Calculated properties

In the lab, Al0.5Ga0.5As (alloy, F-43m) shows a thermal conductivity of 11 W/(m K) (alloy). chalcopyrite AlGaAs₂ (temperature: 300, grain: 20) was studied in HSE, where its phonon thermal conductivity in the direction of highest conductivity at 300 K from HSE06 Boltzmann transport calculations equals 40.88 W/m-K, its mean phonon thermal conductivity κph at 300 K for isotopically pure material (Boltzmann transport, HSE06) equals 40.82 W/m-K, its four-phonon scattering fraction for heat-carrying phonons at 300 K (BTE, HSE06) equals 8.6 %, its mean free path above which phonons carry half of the heat at 300 K (Boltzmann transport, HSE06) equals 465.8 nm, its phonon thermal conductivity along a at 300 K from the BTE with HSE06 force constants equals 40.88 W/m-K and its κph,b (300 K, HSE06 BTE) equals 40.88 W/m-K. LuLiTeS (space group P3m1) (temperature: 300) was studied in HSE, where its phonon thermal conductivity in the direction of highest conductivity at 300 K from HSE06 Boltzmann transport calculations equals 10.96 W/m-K, its mean phonon thermal conductivity κph at 300 K for isotopically pure material (Boltzmann transport, HSE06) equals 8.62 W/m-K, its four-phonon scattering fraction for heat-carrying phonons at 300 K (BTE, HSE06) equals 14.7 %, its mean free path above which phonons carry half of the heat at 300 K (Boltzmann transport, HSE06) equals 57.0 nm, its phonon thermal conductivity along a at 300 K from the BTE with HSE06 force constants equals 10.96 W/m-K and its κph,b (300 K, HSE06 BTE) equals 10.96 W/m-K. Within HSE06+D3, the tin telluride Sn₂Te₃ (space group Pnma) (temperature: 300) (remark: without scattering by electrons) is found to have a phonon thermal conductivity in the direction of highest conductivity at 300 K from HSE06 Boltzmann transport calculations of 1.64 W/m-K, a mean phonon thermal conductivity κph at 300 K for isotopically pure material (Boltzmann transport, HSE06) of 0.83 W/m-K, a phonon thermal conductivity along a at 300 K from the BTE with HSE06 force constants of 0.47 W/m-K, a κph,b (300 K, HSE06 BTE) of 1.64 W/m-K and a phonon thermal conductivity along c at 300 K from Boltzmann transport calculations with the HSE06 hybrid functional of 0.37 W/m-K. chalcopyrite-type ZGP was studied in HSE, where its phonon thermal conductivity in the direction of highest conductivity at 300 K from HSE06 Boltzmann transport calculations equals 42.04 W/m-K and its κL enhancement of the isotopically pure crystal over natural abundance at 300 K in HSE06 equals 7.52 %. Measurements on LaSc3(BO3)4 (monoclinic, C2/c) find a thermal conductivity of 3.2 W/(m K) (single crystal, 300 K, undoped). Within HSE, β-lanthanum scandium borate (temperature: 300) is found to have a phonon thermal conductivity in the direction of highest conductivity at 300 K from HSE06 Boltzmann transport calculations of 3.58 W/m-K, a mean phonon thermal conductivity κph at 300 K for isotopically pure material (Boltzmann transport, HSE06) of 3.53 W/m-K, a four-phonon scattering fraction for heat-carrying phonons at 300 K (BTE, HSE06) of 24.1 %, a mean free path above which phonons carry half of the heat at 300 K (Boltzmann transport, HSE06) of 7.4 nm, a phonon thermal conductivity along a at 300 K from the BTE with HSE06 force constants of 3.43 W/m-K and a κph,b (300 K, HSE06 BTE) of 3.43 W/m-K. Experiment gives GaP (F-43m) a thermal conductivity of 77 W/(m K) (300 K, handbook value). wurtzite gallium(III) phosphide (temperature: 300) was studied in HSE, where its phonon thermal conductivity in the direction of highest conductivity at 300 K from HSE06 Boltzmann transport calculations equals 116.26 W/m-K, its mean phonon thermal conductivity κph at 300 K for isotopically pure material (Boltzmann transport, HSE06) equals 125.85 W/m-K, its four-phonon scattering fraction for heat-carrying phonons at 300 K (BTE, HSE06) equals 20.0 %, its mean free path above which phonons carry half of the heat at 300 K (Boltzmann transport, HSE06) equals 1182.2 nm, its phonon thermal conductivity along a at 300 K from the BTE with HSE06 force constants equals 116.26 W/m-K and its κph,b (300 K, HSE06 BTE) equals 116.26 W/m-K. 9R-barium metasilicate (temperature: 300) was studied in HSE, where its phonon thermal conductivity in the direction of highest conductivity at 300 K from HSE06 Boltzmann transport calculations equals 5.84 W/m-K, its mean phonon thermal conductivity κph at 300 K for isotopically pure material (Boltzmann transport, HSE06) equals 4.15 W/m-K, its four-phonon scattering fraction for heat-carrying phonons at 300 K (BTE, HSE06) equals 6.2 %, its mean free path above which phonons carry half of the heat at 300 K (Boltzmann transport, HSE06) equals 22.0 nm, its phonon thermal conductivity along a at 300 K from the BTE with HSE06 force constants equals 3.28 W/m-K and its κph,b (300 K, HSE06 BTE) equals 3.28 W/m-K. wurtzite-derived Zn₂PN₃ (temperature: 300) was studied in HSE, where its phonon thermal conductivity in the direction of highest conductivity at 300 K from HSE06 Boltzmann transport calculations equals 32.44 W/m-K, its mean phonon thermal conductivity κph at 300 K for isotopically pure material (Boltzmann transport, HSE06) equals 30.70 W/m-K, its four-phonon scattering fraction for heat-carrying phonons at 300 K (BTE, HSE06) equals 4.8 %, its mean free path above which phonons carry half of the heat at 300 K (Boltzmann transport, HSE06) equals 310.3 nm, its phonon thermal conductivity along a at 300 K from the BTE with HSE06 force constants equals 29.17 W/m-K and its κph,b (300 K, HSE06 BTE) equals 26.46 W/m-K. spinel Rh₂MgO₄ (temperature: 300) was studied in HSE, where its phonon thermal conductivity in the direction of highest conductivity at 300 K from HSE06 Boltzmann transport calculations equals 71.54 W/m-K, its mean phonon thermal conductivity κph at 300 K for isotopically pure material (Boltzmann transport, HSE06) equals 71.87 W/m-K, its four-phonon scattering fraction for heat-carrying phonons at 300 K (BTE, HSE06) equals 2.6 %, its mean free path above which phonons carry half of the heat at 300 K (Boltzmann transport, HSE06) equals 265.9 nm, its phonon thermal conductivity along a at 300 K from the BTE with HSE06 force constants equals 71.54 W/m-K and its κph,b (300 K, HSE06 BTE) equals 71.54 W/m-K. Within HSE, NaGe₂N₃ (space group Cmc2₁) is found to have a phonon thermal conductivity in the direction of highest conductivity at 300 K from HSE06 Boltzmann transport calculations of 34.15 W/m-K. In₃AgSb₂Te₂ (space group P4̄m2) (temperature: 300) was studied in HSE (remark: k-mesh untested), where its phonon thermal conductivity in the direction of highest conductivity at 300 K from HSE06 Boltzmann transport calculations equals 3.98 W/m-K, its mean phonon thermal conductivity κph at 300 K for isotopically pure material (Boltzmann transport, HSE06) equals 3.45 W/m-K, its phonon thermal conductivity along a at 300 K from the BTE with HSE06 force constants equals 3.98 W/m-K, its κph,b (300 K, HSE06 BTE) equals 3.98 W/m-K and its phonon thermal conductivity along c at 300 K from Boltzmann transport calculations with the HSE06 hybrid functional equals 2.35 W/m-K. the gadolinium tin iodide Gd₂SnI₂ (space group P3̄m1) (temperature: 300) was studied in HSE06+D3 (remark: without scattering by electrons or spins, k-mesh untested), where its phonon thermal conductivity in the direction of highest conductivity at 300 K from HSE06 Boltzmann transport calculations equals 4.88 W/m-K, its mean phonon thermal conductivity κph at 300 K for isotopically pure material (Boltzmann transport, HSE06) equals 3.70 W/m-K, its phonon thermal conductivity along a at 300 K from the BTE with HSE06 force constants equals 4.88 W/m-K, its κph,b (300 K, HSE06 BTE) equals 4.88 W/m-K and its phonon thermal conductivity along c at 300 K from Boltzmann transport calculations with the HSE06 hybrid functional equals 1.21 W/m-K. Measurements on BAs (F-43m) find a thermal conductivity of 11.4 W/(cm K) (zincblende). cubic BAs (space group F-43m) (temperature: 300) was studied in HSE, where its phonon thermal conductivity in the direction of highest conductivity at 300 K from HSE06 Boltzmann transport calculations equals 1572.22 W/m-K, its mean phonon thermal conductivity κph at 300 K for isotopically pure material (Boltzmann transport, HSE06) equals 1873.31 W/m-K, its four-phonon scattering fraction for heat-carrying phonons at 300 K (BTE, HSE06) equals 23.7 %, its mean free path above which phonons carry half of the heat at 300 K (Boltzmann transport, HSE06) equals 1405.7 nm, its phonon thermal conductivity along a at 300 K from the BTE with HSE06 force constants equals 1572.22 W/m-K and its κph,b (300 K, HSE06 BTE) equals 1572.22 W/m-K. the palladium vanadium oxide PdVO₃ (space group P1̄) (temperature: 300) was studied in HSE (remark: without scattering by spins, k-mesh untested), where its phonon thermal conductivity in the direction of highest conductivity at 300 K from HSE06 Boltzmann transport calculations equals 11.23 W/m-K, its mean phonon thermal conductivity κph at 300 K for isotopically pure material (Boltzmann transport, HSE06) equals 9.01 W/m-K, its phonon thermal conductivity along a at 300 K from the BTE with HSE06 force constants equals 9.41 W/m-K, its κph,b (300 K, HSE06 BTE) equals 5.88 W/m-K and its phonon thermal conductivity along c at 300 K from Boltzmann transport calculations with the HSE06 hybrid functional equals 8.41 W/m-K. Within HSE06+D3, ilmenite-type LiAsO3 (space group R-3) (temperature: 300) is found to have a phonon thermal conductivity in the direction of highest conductivity at 300 K from HSE06 Boltzmann transport calculations of 33.12 W/m-K, a mean phonon thermal conductivity κph at 300 K for isotopically pure material (Boltzmann transport, HSE06) of 25.36 W/m-K, a four-phonon scattering fraction for heat-carrying phonons at 300 K (BTE, HSE06) of 5.9 %, a mean free path above which phonons carry half of the heat at 300 K (Boltzmann transport, HSE06) of 61.3 nm, a phonon thermal conductivity along a at 300 K from the BTE with HSE06 force constants of 33.12 W/m-K and a κph,b (300 K, HSE06 BTE) of 33.12 W/m-K. Within HSE, In2AlP3 (space group Cc) (temperature: 300) is found to have a phonon thermal conductivity in the direction of highest conductivity at 300 K from HSE06 Boltzmann transport calculations of 29.55 W/m-K, a mean phonon thermal conductivity κph at 300 K for isotopically pure material (Boltzmann transport, HSE06) of 29.03 W/m-K, a four-phonon scattering fraction for heat-carrying phonons at 300 K (BTE, HSE06) of 10.5 %, a mean free path above which phonons carry half of the heat at 300 K (Boltzmann transport, HSE06) of 741.1 nm, a phonon thermal conductivity along a at 300 K from the BTE with HSE06 force constants of 29.03 W/m-K and a κph,b (300 K, HSE06 BTE) of 28.34 W/m-K. Within HSE, Ni2Mn3O8 (space group R-3m) (temperature: 300) (remark: without scattering by spins) is found to have a phonon thermal conductivity in the direction of highest conductivity at 300 K from HSE06 Boltzmann transport calculations of 21.19 W/m-K, a mean phonon thermal conductivity κph at 300 K for isotopically pure material (Boltzmann transport, HSE06) of 16.97 W/m-K, a phonon thermal conductivity along a at 300 K from the BTE with HSE06 force constants of 21.19 W/m-K, a κph,b (300 K, HSE06 BTE) of 21.19 W/m-K and a phonon thermal conductivity along c at 300 K from Boltzmann transport calculations with the HSE06 hybrid functional of 7.89 W/m-K. Within HSE, Y₂(CN₂)₃ (yttrium carbodiimide) (space group R3̄c) is found to have a phonon thermal conductivity in the direction of highest conductivity at 300 K from HSE06 Boltzmann transport calculations of 4.74 W/m-K. Sc2TeS2 (space group Immm) (temperature: 300) was studied in HSE, where its phonon thermal conductivity in the direction of highest conductivity at 300 K from HSE06 Boltzmann transport calculations equals 7.12 W/m-K, its mean phonon thermal conductivity κph at 300 K for isotopically pure material (Boltzmann transport, HSE06) equals 6.27 W/m-K, its four-phonon scattering fraction for heat-carrying phonons at 300 K (BTE, HSE06) equals 21.3 %, its mean free path above which phonons carry half of the heat at 300 K (Boltzmann transport, HSE06) equals 24.9 nm, its phonon thermal conductivity along a at 300 K from the BTE with HSE06 force constants equals 6.70 W/m-K and its κph,b (300 K, HSE06 BTE) equals 7.12 W/m-K. MgZnTi2O6 (space group R3) was studied in HSE, where its phonon thermal conductivity in the direction of highest conductivity at 300 K from HSE06 Boltzmann transport calculations equals 6.24 W/m-K. Within HSE, Gd2AsO5 (space group P-1) (temperature: 300) (remark: without scattering by spins) is found to have a phonon thermal conductivity in the direction of highest conductivity at 300 K from HSE06 Boltzmann transport calculations of 2.31 W/m-K, a mean phonon thermal conductivity κph at 300 K for isotopically pure material (Boltzmann transport, HSE06) of 1.84 W/m-K, a phonon thermal conductivity along a at 300 K from the BTE with HSE06 force constants of 1.78 W/m-K, a κph,b (300 K, HSE06 BTE) of 2.27 W/m-K and a phonon thermal conductivity along c at 300 K from Boltzmann transport calculations with the HSE06 hybrid functional of 1.55 W/m-K. Zn₃Mg₂TeS₄ (space group I4̄m2) (temperature: 300) was studied in HSE, where its phonon thermal conductivity in the direction of highest conductivity at 300 K from HSE06 Boltzmann transport calculations equals 9.78 W/m-K, its mean phonon thermal conductivity κph at 300 K for isotopically pure material (Boltzmann transport, HSE06) equals 8.05 W/m-K, its four-phonon scattering fraction for heat-carrying phonons at 300 K (BTE, HSE06) equals 12.7 %, its mean free path above which phonons carry half of the heat at 300 K (Boltzmann transport, HSE06) equals 58.9 nm, its phonon thermal conductivity along a at 300 K from the BTE with HSE06 force constants equals 9.78 W/m-K and its κph,b (300 K, HSE06 BTE) equals 9.78 W/m-K. Mg₂BO₃F (space group Pnma) was studied in HSE, where its phonon thermal conductivity in the direction of highest conductivity at 300 K from HSE06 Boltzmann transport calculations equals 10.88 W/m-K. NaCaSiO₄H (space group P2₁) was studied in HSE, where its phonon thermal conductivity in the direction of highest conductivity at 300 K from HSE06 Boltzmann transport calculations equals 3.81 W/m-K. SnCd₂GeP₄ (space group I4̄) was studied in HSE, where its phonon thermal conductivity in the direction of highest conductivity at 300 K from HSE06 Boltzmann transport calculations equals 15.85 W/m-K. the bismuth aluminum sulfide BiAl₂S₄ (space group P4/nnc) was studied in HSE, where its phonon thermal conductivity in the direction of highest conductivity at 300 K from HSE06 Boltzmann transport calculations equals 7.43 W/m-K. Y₂O₄ (space group C2/m) (temperature: 300) was studied in HSE, where its phonon thermal conductivity in the direction of highest conductivity at 300 K from HSE06 Boltzmann transport calculations equals 17.86 W/m-K, its mean phonon thermal conductivity κph at 300 K for isotopically pure material (Boltzmann transport, HSE06) equals 16.94 W/m-K, its four-phonon scattering fraction for heat-carrying phonons at 300 K (BTE, HSE06) equals 3.0 %, its mean free path above which phonons carry half of the heat at 300 K (Boltzmann transport, HSE06) equals 43.2 nm, its phonon thermal conductivity along a at 300 K from the BTE with HSE06 force constants equals 17.56 W/m-K and its κph,b (300 K, HSE06 BTE) equals 17.82 W/m-K. Within HSE, hexagonal Y2O2S (space group P-3m1) is found to have a phonon thermal conductivity in the direction of highest conductivity at 300 K from HSE06 Boltzmann transport calculations of 16.72 W/m-K. CdGeO3 ilmenite (space group R-3) was studied in HSE, where its phonon thermal conductivity in the direction of highest conductivity at 300 K from HSE06 Boltzmann transport calculations equals 9.06 W/m-K. Within HSE, ZnSiAsP (space group I2₁2₁2₁) (temperature: 300) is found to have a phonon thermal conductivity in the direction of highest conductivity at 300 K from HSE06 Boltzmann transport calculations of 20.10 W/m-K, a mean phonon thermal conductivity κph at 300 K for isotopically pure material (Boltzmann transport, HSE06) of 20.38 W/m-K, a four-phonon scattering fraction for heat-carrying phonons at 300 K (BTE, HSE06) of 6.9 %, a mean free path above which phonons carry half of the heat at 300 K (Boltzmann transport, HSE06) of 336.3 nm, a phonon thermal conductivity along a at 300 K from the BTE with HSE06 force constants of 20.10 W/m-K and a κph,b (300 K, HSE06 BTE) of 19.93 W/m-K. zinc metagermanate ilmenite was studied in HSE, where its phonon thermal conductivity in the direction of highest conductivity at 300 K from HSE06 Boltzmann transport calculations equals 10.21 W/m-K. the calcium yttrium telluride CaY₂Te₄ (space group P2/m) was studied in HSE, where its phonon thermal conductivity in the direction of highest conductivity at 300 K from HSE06 Boltzmann transport calculations equals 3.94 W/m-K and its κL enhancement of the isotopically pure crystal over natural abundance at 300 K in HSE06 equals 1.67 %.